Simulation summary

Compound & Space group & Case & measured & Functional & Remark & Result \\
\hline
Al2NP & Cm & on the lattice of Ga2NP & - & DFT-HSE06 & - & calculated electronic band gap 1.01 eV \\
RuCoAl2 & P4/mmm & - & - & MACE-MPA-0 (machine-learned potential) & - & V/N 12.7 Å³ per atom \\
HfZr2TiO8 & C222 & - & - & DFT-HSE06 & - & calculated lowest direct band-gap energy E$_{dir}$ 4.527 eV \\
SSeSn & - & 2D form & - & DFT (LDA) & doubtful & EA 5.67 eV \\
FGaMnO$_{5}$Sr$_{2}$ & Pmmm & - & - & PW91+U & not the ground state; doubtful & near-Fermi-level density of states (DOS, window half-width ≈ 0.2 eV) 0.107 states/eV per atom; spin polarization near the Fermi level 18.91 % \\
NbSiC2 & P63mc & - & - & SevenNet-0 (machine-learned potential) & - & G$_{H}$ 67.28 GPa; modulus of elasticity (Hill average) 181.0 GPa; single-crystal elastic constant C11 300.8 GPa; single-crystal elastic constant C12 135.8 GPa; single-crystal elastic constant C13 139.7 GPa; single-crystal elastic constant C33 319.1 GPa \\
lanthanum copper oxysulfide (LaCuOS) & P4/nmm & - & band gap 3.1 eV & DFT-PBE & - & calculated electronic band gap 1.61 eV \\
MoReS$_{8}$W$_{2}$ & Pmm2 & - & - & r2SCAN+rVV10 & - & V/N 18.1 Å³ per atom \\
ClCu$_{3}$S$_{3}$Te & R3m & -1.6% equibiaxial strain in (0001) & unstrained ClCu3S3Te (R3m): a = 7.35, c = 10.387 Å (diffraction) & DFT-PBE & - & lattice constant a 7.319 Å; unit-cell parameter c 10.45 Å; density ρ 4.622 g/cm³; mean nearest-neighbour (NN) spacing 2.325 Å; shortest bond length from S to its first coordination sphere 2.287 Å; distance from sulfur to the furthest atom in its first coordination sphere 2.428 Å \\
AlSr$_{5}$Zn$_{4}$ & P4/mmm & - & - & DFT-PBEsol & - & single-crystal elastic constant C33 56.53 GPa; single-crystal elastic constant C44 28.04 GPa \\
Be$_{4}$CdSSe$_{4}$ & Imm2 & - & - & PBEsol+U & doubtful & m$_{h}$* (harmonic average over directions) 0.469 mₑ \\
trilithium nitride (Li$_{3}$N) & P6/mmm & +1% equibiaxial strain in (0001) & - & DFT-r2SCAN & - & m$_{h}$* (harmonic average over directions) 1.419 mₑ; total energy per atom referenced to zero strain 0.589 meV per atom; direction-averaged in-plane stress σ$_{ip}$ (positive for tension) 1.735 GPa \\
Al$_{3}$C$_{4}$Hf$_{2}$ & P6$_{3}$/mmc & - & - & r2SCAN+SOC & doubtful: it includes the strain energy of another functional's geometry & ΔE$_{f}$ -0.67 eV per atom \\
Mo$_{3}$S$_{8}$Zr & P$\bar{6}$m2 & - & - & PBE+D3(BJ) & - & near-Fermi-level density of states (DOS, window half-width ≈ 0.4 eV) 0.128 states/eV per atom \\
AlLaO$_{6}$ScY & R3 & - & - & PW91 & - & ΔE$_{f}$ -3.38 eV per atom \\
InNPr$_{3}$ & Pm$\bar{3}$m & - & a = 5.01 Å (diffraction) & DFT-PBEsol & - & lattice constant a 4.851 Å; density ρ 8.022 g/cm³; mean nearest-neighbour (NN) spacing 2.627 Å \\
NbTa$_{2}$W$_{3}$ & Cmmm & -1% equibiaxial strain in (001) & - & PET-OMAD-S (machine-learned potential) & - & V/N 16.4 Å³ per atom \\
CuNiRu & Fmm2 & - & - & DFT-r2SCAN & doubtful: it includes the strain energy of another functional's geometry & ΔE$_{f}$ 0.34 eV per atom \\
ScNaF$_4$ & No. 166 & +2.4% uniaxial strain along [0001] & - & GW (G₀W₀@PBE) & - & calculated lowest direct band-gap energy E$_{dir}$ 10.60 eV \\
bcc magnesium metal & - & - & Mg (P63/mmc): band gap 0 eV (a metal, no gap) & LDA (VWN) & - & calculated electronic band gap 0.00 eV \\
Cs$_{2}$I$_{6}$LiSb & Fm$\bar{3}$m & -0.75% equibiaxial strain in (001) & - & SevenNet-0 (machine-learned potential) & - & wavenumber of the lowest-lying optical phonon at the Brillouin zone centre (negative if imaginary) -53.82 1/cm \\
B$_{8}$CrNi & C2/m & - & - & PET-OMat-S (machine-learned potential) & - & bulk elastic modulus 240 GPa \\
InSbSeTe2 & - & sheet, +1.5% biaxial strain in its plane & - & PET-MAD-S 1.6+D3(BJ) (machine-learned potential) & without LO-TO splitting & maximum zone-center phonon frequency (no LO-TO splitting) 180 1/cm \\
As$_{3}$MoTaW & P3m1 & - & - & DFT-PBE & - & ΔE$_{f}$ -0.20 eV per atom \\
cubic perovskite potassium cadmium trifluoride & - & P = 6 GPa & - & DFT (LDA) & doubtful & m$_{h}$* (harmonic average over directions) 0.878 mₑ \\
cubic hafnium dioxide & - & - & volume 11.15 Å³/atom (diffraction) & DFT (LDA) & - & V/N 10.4 Å³ per atom \\
bromide of Millon's base (Hg$_{2}$NBr) & R3m & P = 8 GPa & - & PBE+D3(BJ) & - & volumetric strain -12.25 % \\
HfSSe & - & 2D form & - & DFT-r2SCAN & - & calculated lowest direct band-gap energy E$_{dir}$ 1.302 eV \\
MoSSe & P$\bar{3}$m1 & - & - & DFT (LDA) & doubtful: it includes the strain energy of another functional's geometry & ΔE$_{f}$ -0.90 eV per atom \\
zinc-blende CdTe & F-43m & - & band gap 1.44 eV & r2SCANh & - & calculated lowest direct band-gap energy E$_{dir}$ 1.793 eV \\
ordered Ta$_{0.5}$Nb$_{0.5}$C & Pmm2 & - & - & SCAN & - & ΔE$_{f}$ -0.20 eV per atom \\
Sn2C3Si3 & Cm & +0.75% uniaxial strain along [001] & - & DFT-r2SCAN & - & near-Fermi-level density of states (DOS, window half-width ≈ 0.2 eV) 0.112 states/eV per atom; total energy per atom referenced to zero strain 0.588 meV per atom; axial stress under uniaxial loading (tensile positive) 1.695 GPa \\